First-principles data

crystal; space group; measured; method; average volume per atom [Å³/atom]
Ca3Ag2Zn7; R-3m; -; r2SCAN; 18.9
BaCu2P4; Fddd; -; PET-OMAD-S (machine-learned potential); 18.3
ordered Sr0.5Ca0.5B2C2; I422; -; r²SCANh; 11.3
ordered Hg0.25Mg0.25Zn0.5Te; Pm; -; PBEsol; 30.7
Mg4Rh2Ag3; P-3m1; -; PET-OMAD-S (machine-learned potential); 16.0
YAgS2; P-421m; -; PBEsol; 20.9
ordered In0.25Ga0.75Se0.75S0.25; Pm; -; r²SCAN+D3(BJ); 25.0
La3Pt2CuIn3; P-62m; -; PBEsol; 23.0
VRu2Ga; Fm-3m; -; r²SCAN+SOC; 13.3
La4Al2O; I4/mmm; -; TM; 28.0
Rb2CdCl2Br2; I4/mmm; -; r2SCAN; 33.4
zincblende BePo; -; -; r2SCAN; 25.3
ZrTi3Ni4Ge4; P-43m; -; r²SCAN+rVV10; 15.2
Pd3AuCu; C2/c; -; PBEsol; 14.6
Ag2ZnSnS4; Pmc2_1; -; r²SCAN+SOC; 23.1
Cs2SnCl2At2; I4/mmm; -; PBEsol; 42.1
BaAgSi; P2_13; -; PET-MAD-S 1.6 (machine-learned potential); 27.6
cubic MgO2; -; -; r2SCAN; 9.4
TiNb3MoNi; I4/mmm; -; HSE06; 16.0
TiTaFeCo; F-43m; -; MACE-MPA-0 (machine-learned potential); 13.8
VNi; P4/mmm; -; PBEsol; 11.4
SrSnSe2; Cm; -; PBEsol; 28.5
USb2O6; C2/m; volume 14.96 Å³/atom (diffraction); r²SCAN+D4; 14.9
SnGe6Se2S3Te2; Imm2; -; PBEsol; 23.1
BaCaAuO2Cl; P2/m; -; PBEsol; 21.8
MgCdSe2; Cm; -; PBEsol; 27.0
AgSbTe; C2/m; -; PBEsol; 26.7
RbBr; R3m; RbBr (Fm-3m): volume 40.65 Å³/atom (diffraction); r²SCAN+D4; 41.0
RbKAuAs; Ama2; -; PBEsol; 30.3
ZnCdGa; P4/nmm; -; r²SCAN+D3(BJ)-ATM; 18.4
LaTl5Te4; C2/m; -; HSE06; 38.8
Hf2TiSi2; P4/mbm; -; PET-OMat-S (machine-learned potential); 17.3